Calculated properties

We ran GGA-PBEsol on a (110) film of Cs2PtBr6 (about 8 Å thick, with I for the outermost Br) and found that its E_vac − E_CBM is 4.75 eV.
We ran LDA on zinc indium selenide (I-4) and found that its atomic volume is 25.7 A^3/atom. When ZnIn2Se4 (I-4) is measured, the volume is 26.60 Å³/atom (diffraction).
We ran GGA-PBEsol on NaLiZn3Te4 (P-43m) and found that its B0 is 35 GPa.
We ran rev-vdW-DF2 on selenium-site phosphorus in ZrTiS3Se (P3m1) (1 in 4) (remark: doubtful) and found that its substitution energy E_sub is 1.68 eV.
When RbCu3S2 (C2/m) is calculated with GGA-PBEsol, the mass density is 5.244 g cm⁻³, the mean distance to the closest neighbouring atom is 2.424 Å, the lattice parameter along the a axis is 14.43 Å, the lattice constant b is 3.846 Å, the lattice parameter c is 8.374 Å and the lattice parameter β (conventional cell) is 111.9 °. In experiments on it, a = 14.813, b = 3.941, c = 8.364 Å (single crystal, 294 K, single-crystal diffraction, on the paper's own axes).
When a neutral Si interstitial in PtPdSi2 (Pmn21) (32-atom cell, from the pure elements) is calculated with rev-vdW-DF2 (remark: doubtful: it includes the strain energy of another functional's geometry), the energy of formation is 3.94 eV.
When Cu2InAlO4 (R-3m) is calculated with GGA-PBE, the lattice parameter along the a axis is 3.111 Å and the lattice parameter c is 35.01 Å.
We ran GGA-PBEsol on CoNi6 (C2/m) and found that its ΔEf is 0.00 eV atom⁻¹.
When the (110) surface plane of indium(III) antimonide-I (9.2 Å film) is calculated with GGA-PBEsol, the mean distance to the closest neighbouring atom is 2.804 Å, the slab thickness d between the centres of the outermost atoms is 7.538 Å and the smallest interatomic separation is 2.792 Å.
We ran r²SCAN on the (11-20) surface plane of CdZnTe2 (P3m1) (6.6 Å film) and found that its mean distance to the closest neighbouring atom is 2.652 Å, its slab thickness d between the centres of the outermost atoms is 4.987 Å and its smallest interatomic separation is 2.576 Å.
When the (10-10) surface plane of indium monobismuthide (P63/mmc) (10.8 Å film) is calculated with GGA-PBEsol, the mean distance to the closest neighbouring atom is 3.082 Å, the slab thickness d between the centres of the outermost atoms is 10.03 Å and the smallest interatomic separation is 3.047 Å.
We ran GGA-PBEsol on the (001) surface of Ga (Cmce) (11.6 Å film) (remark: doubtful) and found that its N(E) within ~0.2 eV of EF is 0.256 states/eV per atom.